Calculated properties

Q: What does BEEF-vdW give for Ag2CuSnTe4(100) surface (space group I-42m) (9.2 Å thick)?
A: The calculated E_g is 0.0 eV.

Task: estimate the hybrid DFT (HSE06) result for Ag8In(001) surface (space group I4/mmm) (6.2 Å thick).
Answer: calculated E_g 0.0 eV

Task: estimate the vdW-DF-cx result for Ti2ZrNi4Si4 (space group Immm).
Answer: calculated E_g 0.0 eV

Task: estimate the sX-LDA result for lithium aluminum selenide (LiAlSe2) (space group I-42d).
Answer: calculated E_g 3.5 eV
As measured, LiAlSe2 (Pna21) has a band gap of 3.6 eV (powder, optical band gap).

Q: What does hybrid DFT (HSE06) give for YScIn2N4(110) surface (space group P4mm) (4.7 Å thick)?
A: The calculated E_g is 1.5 eV.

Q: What does hybrid DFT (HSE06) give for ScZr3Ru4 (space group R-3m)?
A: The calculated E_g is 0.0 eV.

Task: estimate the HSE03 result for CuInSTe(010) surface (space group Cc) (8.2 Å thick).
Answer: calculated E_g 1.6 eV

Task: estimate the hybrid DFT (HSE06) result for Ge4Sn2SeTe5 (space group Cm) (remark: doubtful: the cells may differ in a second way, such as a distortion that only some of them made, so their differences needn't come from the stated change).
Answer: calculated E_g 0.5 eV

Q: What does hybrid DFT (HSE06) give for FrAg2CuTeS (space group Cm)?
A: The calculated E_g is 2.7 eV.

Q: What does mBEEF give for a nanosheet of uranyl metaborate (UB2O6) (space group C2) (3 layers thick)?
A: The calculated E_g is 2.5 eV.

Q: What does DFT (r2SCAN) give for Ba2MgBi2(100) surface (space group Cmc21) (5.0 Å thick)?
A: The calculated E_g is 1.3 eV.

Q: What does DFT (r2SCAN) give for the (0001) surface of Pt3Au2 (space group R-3m) (11.6 Å film)?
A: The calculated E_g is 0.0 eV.

Q: What does DFT (r2SCAN) give for the (10-10) surface of Hf3NbAl2 (space group P-3m1) (8.3 Å film)?
A: The calculated E_g is 0.0 eV.

Q: What does MS-B86bl give for Ba2CdAsP (space group Ima2)?
A: The calculated E_g is 1.0 eV.

Q: What does hybrid DFT (HSE06) give for Zr2Co2Al (space group P4/mbm)?
A: The calculated E_g is 0.0 eV.

Q: What does hybrid DFT (HSE06) give for ordered AlAs0.2Sb0.8 (space group Imm2)?
A: The calculated E_g is 1.6 eV.